DFT results

Task: estimate the PBEsol result for Ag<sub>5</sub>Cl<sub>2</sub>PS<sub>4</sub> [Amm2].
Answer: a 7.306 Å, unit-cell parameter b 11.11 Å, unit-cell edge length c 6.068 Å, density ρ 5.189 g/cm3, mean nearest-neighbor separation 2.321 Å and minimum first-shell distance around Ag 2.461 Å
In experiments on Ag5Cl2PS4 (Amm2), a = 7.44, b = 11.17, c = 6.3 Å (single crystal, 296 K, single-crystal X-ray diffraction, on the paper's own axes).